- NaGeNO (space group Pca2_1), (100) surface, 14.0 Å thick film: PBEsol ionization potential (IP) 5.58 eV
- WMo3S8 (space group Pmm2), Fe substituting for Mo (site 3 of 3), 1 in 6: MACE-MPA-0+D3(BJ) (machine-learned potential) energy of substitution 2.30 eV
- ScGe (scandium monogermanide) (space group Cmcm), (010) surface, 10.0 Å thick film: PET-OMat-S (machine-learned potential) surface energy per unit area 0.91 J/m2
- FeNi3I4Br4, sheet: LDA calculated energy band gap 0.00 eV
- AlInPAs (space group R3m), (11-20) surface, 4.1 Å thick film: revPBE CBM depth below vacuum 3.50 eV
- RbSrCO3F (space group P-6m2), (11-20) surface, 5.3 Å film: PBEsol surface energy per unit area 0.44 J/m2
- sphalerite zinc telluride, (110) surface, 17.2 Å thick film: PET-OMat-S (machine-learned potential) surface energy per unit area 0.24 J/m2; vs experiment: surface energy = 0.56 J/m² ((110) face, fracture energy, fracture experiments)
- Al2GaN3 (space group P3m1), (11-20) surface, 9.4 Å thick film: PBEsol surface energy per unit area 2.26 J/m2
- NaSbO2 (sodium antimonite) (space group C2/c), (110) surface, 9.2 Å thick film: r2SCAN surface energy per unit area 0.36 J/m2
- Ti2CN (space group R-3m), (10-10) surface, 5.2 Å thick film: PET-MAD-S 1.6 (machine-learned potential) surface energy per unit area 3.86 J/m2
- Al3Ag (space group R-3m), (010) surface, 7.2 Å thick film: vdW-DF-C09 electron work function 3.97 eV
- zinc-blende silicon carbide, (110) surface, d_slab = 10.8 Å, hydrogen termination: r2SCAN calculated energy band gap 2.18 eV; vs experiment: bulk SiC (β (cubic, diamond-type), F-43m): band gap = 2.2 eV
- VHfO4 (space group P2_1/m): PBE net magnetization 0.17 μB per atom
- InScO3 (space group R32), neutral In_i center, pure-element reservoirs, 40-atom supercell: PBEsol formation energy 6.21 eV
- NiAs-type chromium monotelluride, (10-10) surface, 14.3 Å thick film: PBE net magnetization 1.98 μB per atom
- wurtzite boron phosphide (space group P6_3mc), (11-20) surface, 9.5 Å thick film: r2SCAN ionization potential (IP) 5.70 eV
- AgAlCl4 (silver tetrachloroaluminate) (space group C2/m), two-dimensional (2D) nanosheet, number of layers: 1: PBE+D3(BJ) CBM depth below vacuum 3.19 eV
- Co2TiHfSb2 (space group R3m), (11-20) surface, 6.3 Å thick film: HSE06 calculated Eg^dir 0.522 eV
- TiMo (space group Cmmm), (010) surface, 11.7 Å film: PBE mean nearest-neighbour (NN) spacing 2.677 Å, height difference between the highest and lowest nuclei in the film 9.329 Å, smallest interatomic separation 2.674 Å
- Ni2ThP2 (space group P4/nmm), (100) surface, 8.1 Å thick film: PBEsol electron work function 4.03 eV
- ZrTi4N5 (space group C2/m), (100) surface, 8.8 Å film: r2SCAN (remark: doubtful: it includes the strain energy of another functional's geometry) surface energy per unit area 2.73 J/m2
- MoWSe2Te2 (space group Pm), two-dimensional (2D) nanosheet, number of layers: 1: PBE0@PBE calculated Eg^dir 2.397 eV
- Cu3PTe4 (space group I-42m), Hg_Cu center (site 1 of 2), 1/12 substitution: PBEsol DOS near EF (about ±0.4 eV) 0.305 states/eV per atom
- ZrSiC2 (space group R3m), (11-20) surface, 5.0 Å thick film: PBEsol (remark: doubtful: it includes the strain energy of another functional's geometry) surface energy per unit area 1.88 J/m2
- SrB6 (space group Pm-3m), (110) surface, 11.8 Å film: PBEsol mean nearest-neighbour (NN) spacing 1.872 Å, height difference between the highest and lowest nuclei in the film 10.55 Å, smallest interatomic separation 1.631 Å
- δ-GaSe (space group P63mc), sheet, 3 layers: PET-OMat-S+D3(BJ) (machine-learned potential) cleavage energy 0.30 J/m2
- CuNiSe2S2 (space group P2/m), (110) surface, 5.8 Å thick film: LDA DOS near EF (about ±0.2 eV) 0.600 states/eV per atom
- Al3In3P3SbAs2 (space group Pm): HSEsol calculated energy band gap 0.58 eV
- BN (boron nitride) (space group P-6m2), two-dimensional (2D) nanosheet, number of layers: 5: non-SCC DFTB+LJ (tight binding) calculated Eg^dir 3.945 eV; vs experiment: BN (hexagonal (layered), P63/mmc): smallest direct gap = 6.42 eV (film, 300 K, photocurrent excitation spectroscopy)
- NiPd2PtGe4 (space group Pm): PBEsol heat of formation -0.47 eV per atom
- GaInAu (space group F-43m), Al_In center, 1/8 substitution: PBE (remark: doubtful: it includes the strain energy of another functional's geometry) energy of substitution -0.37 eV
- C54-titanium disilicide: BLYP DOS near EF (about ±0.2 eV) 0.369 states/eV per atom